{"formula": "GaAlAsSb", "sg": "P3m1", "case": "substitutional Si on the As site (Si_As), 25% Si", "xc": "PBE", "lattice parameter a [Å]": 4.174, "c [Å]": 7.029, "doped-site bond distance d_avg, averaged over the 4 nearest neighbours [Å]": 2.446, "ΔV/V (per-atom volumes) [%]": -0.648}
{"formula": "B2 AlNi", "sg": "Pm-3m", "xc": "r²SCAN", "lattice parameter a [Å]": 2.861, "observed": "a = 2.887 Å (298 K)"}
{"formula": "Sr2ZrSnO6", "sg": "I4/m", "xc": "PBE", "lattice parameter a [Å]": 5.790, "c [Å]": 8.339, "density ρ [g/cc]": 5.715, "average nearest-neighbor distance ⟨dNN⟩ [Å]": 2.195, "shortest nearest-neighbor distance [Å]": 2.080}
{"formula": "GaSe", "case": "nanosheet", "xc": "PBE", "lattice parameter a [Å]": 3.819, "thickness excluding van der Waals radii [Å]": 4.838}
{"formula": "WMo", "sg": "Cmme", "xc": "PBEsol", "lattice parameter a [Å]": 3.139, "b [Å]": 4.444, "c [Å]": 8.895, "density ρ [g/cc]": 14.98, "average nearest-neighbor distance ⟨dNN⟩ [Å]": 2.715, "shortest nearest-neighbor distance [Å]": 2.710}
{"formula": "LaBi2O4Br", "sg": "P4/mmm", "case": "Sn substituting for Bi, 12.5% Sn", "xc": "PBE", "lattice parameter a [Å]": 4.004, "c [Å]": 9.453, "doped-site bond distance d_avg, averaged over the 4 nearest neighbours [Å]": 2.164, "ΔV/V (per-atom volumes) [%]": -0.681}
{"formula": "sinoite (Si2N2O)", "xc": "PBEsol", "lattice parameter a [Å]": 8.925, "b [Å]": 5.520, "c [Å]": 4.867, "density ρ [g/cc]": 2.775, "average nearest-neighbor distance ⟨dNN⟩ [Å]": 1.670, "shortest nearest-neighbor distance [Å]": 1.633, "observed": "a = 8.891, b = 5.478, c = 4.83 Å (diffraction, on the paper's own axes), density 2.84 g/cm³ (sinoite, calculated density)"}
{"formula": "Al4P3As", "sg": "R3m", "case": "substitutional S on the P site (S_P) (site 2 of 3), 1 in 12", "xc": "PBE", "lattice parameter a [Å]": 3.934, "c [Å]": 38.31, "doped-site bond distance d_avg, averaged over the 4 nearest neighbours [Å]": 2.462, "ΔV/V (per-atom volumes) [%]": -0.509}
{"formula": "Sb", "case": "film with its surfaces parallel to the (11-20) planes, about 11 Å thick", "xc": "PBE", "lattice parameter a [Å]": 4.585, "b [Å]": 6.341, "average nearest-neighbor distance ⟨dNN⟩ [Å]": 2.851, "thickness excluding van der Waals radii [Å]": 8.438}
{"formula": "WN", "sg": "P63/mmc", "xc": "PBEsol", "lattice parameter a [Å]": 2.824, "c [Å]": 5.754, "density ρ [g/cc]": 16.54, "average nearest-neighbor distance ⟨dNN⟩ [Å]": 2.174, "shortest nearest-neighbor distance [Å]": 2.174, "observed": "WN (phase not stated): density 15940 kg/m³, or 15.94 g/cm³"}
{"formula": "Ga5Al2As7", "sg": "Cm", "xc": "PBEsol", "lattice parameter a [Å]": 6.944, "b [Å]": 4.009, "c [Å]": 23.01}
{"formula": "TaPtSe4", "sg": "C2/c", "xc": "PBE+D3(BJ)", "lattice parameter a [Å]": 11.66, "b [Å]": 7.026, "c [Å]": 6.270, "density ρ [g/cc]": 8.950, "average nearest-neighbor distance ⟨dNN⟩ [Å]": 2.511, "conventional unit-cell parameter β [°]": 92.24}
{"formula": "Li4BaNaSi2", "sg": "Pmm2", "case": "Ga substituting for Li (site 2 of 2), 6.25% Ga", "xc": "PBE", "lattice parameter a [Å]": 4.517, "b [Å]": 6.397, "c [Å]": 6.326, "doped-site bond distance d_avg, averaged over the 6 nearest neighbours [Å]": 2.648, "ΔV/V (per-atom volumes) [%]": -0.662}
{"formula": "NbC", "sg": "F-43m", "xc": "PBE", "lattice parameter a [Å]": 4.837, "density ρ [g/cc]": 6.159, "average nearest-neighbor distance ⟨dNN⟩ [Å]": 2.094, "shortest nearest-neighbor distance [Å]": 2.094, "observed": "NbC (Fm-3m): density 7780 kg/m³, or 7.78 g/cm³ (298 K)"}
{"formula": "Fe3Pt2Ni3", "sg": "P-4m2", "case": "substitutional Ga on the Fe site (Ga_Fe) (next to 4 Fe, 4 Ni and 4 Pt), 16.7% Ga", "xc": "PBE", "lattice parameter a [Å]": 3.690, "c [Å]": 7.499, "doped-site bond distance d_avg, averaged over the 12 nearest neighbours [Å]": 2.656, "ΔV/V (per-atom volumes) [%]": 1.081}
{"formula": "InCu3O2", "sg": "P2", "xc": "PBE", "lattice parameter a [Å]": 4.638, "b [Å]": 4.359, "c [Å]": 9.694, "density ρ [g/cc]": 5.844, "average nearest-neighbor distance ⟨dNN⟩ [Å]": 1.937, "conventional unit-cell parameter β [°]": 101.9}
{"formula": "Si5CGe4", "sg": "R3m", "xc": "PBEsol", "lattice parameter a [Å]": 3.764, "c [Å]": 46.56, "density ρ [g/cc]": 3.862, "average nearest-neighbor distance ⟨dNN⟩ [Å]": 2.263, "shortest nearest-neighbor distance [Å]": 2.011}
{"formula": "MgZnSiO4", "sg": "I212121", "xc": "PBEsol", "lattice parameter a [Å]": 6.514, "b [Å]": 6.830, "c [Å]": 7.132}
{"formula": "AlInO3", "sg": "R32", "xc": "PBEsol", "lattice parameter a [Å]": 5.192, "c [Å]": 13.61}
{"formula": "KNiPS4", "sg": "P42/mnm", "xc": "PBEsol", "lattice parameter a [Å]": 8.266, "c [Å]": 10.69}
{"formula": "NbSn2S6", "sg": "P-3m1", "case": "As substituting for S (site 3 of 3), 1 in 24", "xc": "r2SCAN+D3(BJ)", "lattice parameter a [Å]": 3.575, "c [Å]": 17.68, "doped-site bond distance d_avg, averaged over the 3 nearest neighbours [Å]": 2.594, "ΔV/V (per-atom volumes) [%]": 0.278}
{"formula": "MgLa6Al", "sg": "P4/mmm", "xc": "PBEsol", "lattice parameter a [Å]": 4.949, "c [Å]": 9.910}
{"formula": "MoWN2", "sg": "P3m1", "xc": "PBE", "lattice parameter a [Å]": 2.858, "c [Å]": 11.51}
{"formula": "NiZnSe2", "sg": "R-3m", "xc": "PBE", "lattice parameter a [Å]": 3.632, "c [Å]": 18.27, "density ρ [g/cc]": 6.731, "average nearest-neighbor distance ⟨dNN⟩ [Å]": 2.543, "shortest nearest-neighbor distance [Å]": 2.491}